DFT results

PbSiCSn (Cm)
functional: r²SCAN
mean atomic volume: 22.3 Å³/atom

germanium monosulfide (R3m, rhombohedral)
functional: MACE-MPA-0 (machine-learned potential)
mean atomic volume: 21.0 Å³/atom
experimental value: GeS (Pnma): volume 20.48 Å³/atom (diffraction)

Mo$_6$C$_5$ (C2/m, monoclinic)
functional: r²SCAN
mean atomic volume: 11.4 Å³/atom

Zn$_6$Mg$_2$S$_6$SeTe (Cm, monoclinic)
functional: GGA-PBE
mean atomic volume: 22.9 Å³/atom

zinc-blende CuCl (F-43m)
functional: DFT-LDA
mean atomic volume: 17.6 Å³/atom
experimental value: volume 19.90 Å³/atom (diffraction)

ordered Hf$_{0.5}$Ti$_{0.5}$N (P$\bar{6}$m2, hexagonal)
functional: GGA-PBE
mean atomic volume: 10.7 Å³/atom

ordered Mg$_{0.5}$Zn$_{0.5}$O (Cm, monoclinic)
functional: DFT-LDA
mean atomic volume: 11.5 Å³/atom

ordered Hf$_{0.5}$Zr$_{0.5}$Cl$_4$ (P2, monoclinic)
functional: MACE-MPA-0+D3(BJ) (machine-learned potential)
mean atomic volume: 28.1 Å³/atom

SnPbSSe (P4/mmm, tetragonal)
functional: DFT-LDA
mean atomic volume: 25.4 Å³/atom

PdRuGdSi$_2$ (I$\bar{4}$m2, tetragonal)
functional: GGA-PBE
mean atomic volume: 17.0 Å³/atom

NbTaO$_3$ (Cm, monoclinic)
functional: DFT-LDA
mean atomic volume: 11.0 Å³/atom

rock-salt InP (Fm-3m)
functional: GGA-PBE
mean atomic volume: 21.2 Å³/atom
experimental value: InP (F-43m): volume 25.27 Å³/atom (diffraction)

CsErSe4 (P4/nbm, no. 125)
functional: MACE-MPA-0 (machine-learned potential)
remark: not the ground state
mean atomic volume: 29.6 Å³/atom

ordered Si$_{0.5}$Ge$_{0.5}$O$_2$ (I$\bar{4}$m2, tetragonal)
functional: rigid-ion Morse (force field)
mean atomic volume: 18.9 Å³/atom

HfVO4 (I41md)
functional: GGA-PBE
mean atomic volume: 11.4 Å³/atom

AlIn (P4/mmm)
functional: PET-MAD-S 1.6 (machine-learned potential)
mean atomic volume: 20.8 Å³/atom

TeSe (P2)
functional: PET-OMat-S+D3(BJ) (machine-learned potential)
mean atomic volume: 28.6 Å³/atom

Hf2ZrTi3H6 (Pm)
functional: SevenNet-l3i5 (machine-learned potential)
mean atomic volume: 11.5 Å³/atom

Na$_5$Rb$_6$CsO$_{12}$ (Pmm2, orthorhombic)
functional: r²SCAN
mean atomic volume: 18.8 Å³/atom

NiTiSi$_2$ (Pmn2$_1$, orthorhombic)
functional: PET-MAD-S 1.6 (machine-learned potential)
mean atomic volume: 12.8 Å³/atom

cubic indium nitride
functional: DFT-LDA
mean atomic volume: 15.0 Å³/atom
experimental value: InN (P63mc): volume 15.39 Å³/atom (diffraction)

Cd$_3$SSe$_2$ (R3, rhombohedral)
functional: GGA-PBEsol
mean atomic volume: 27.1 Å³/atom

zincblende scandium nitride
functional: PET-MAD-S 1.6 (machine-learned potential)
mean atomic volume: 14.4 Å³/atom
experimental value: ScN (Fm-3m): volume 10.94 Å³/atom (diffraction)

CoIrGeSi (P2$_1$, monoclinic)
functional: GGA-PBE
mean atomic volume: 13.1 Å³/atom

Al$_2$CuRu (Cmme, orthorhombic)
functional: GGA-PBE
mean atomic volume: 13.5 Å³/atom

CoCuAl (P3m1)
functional: MACE-MPA-0 (machine-learned potential)
mean atomic volume: 12.2 Å³/atom

CdBaAsF (P4/nmm, tetragonal)
functional: r²SCAN
mean atomic volume: 23.5 Å³/atom

Mg$_3$SiGe$_2$N$_6$ (P31m, trigonal)
functional: GGA-PBE
mean atomic volume: 12.1 Å³/atom

Cd2SeS (P-4m2)
functional: PBE+D3
mean atomic volume: 27.1 Å³/atom

ordered TaBr$_{2.5}$Cl$_{1.5}$ (Cm, monoclinic)
functional: PET-OMat-S+D3(BJ) (machine-learned potential)
mean atomic volume: 27.4 Å³/atom

weberite-type TaLa$_3$O$_7$ (Cmcm, orthorhombic)
functional: MACE-MPA-0 (machine-learned potential)
mean atomic volume: 15.2 Å³/atom

HgCd$_2$Te$_3$ (Pm, monoclinic)
functional: Stillinger-Weber (force field)
mean atomic volume: 33.9 Å³/atom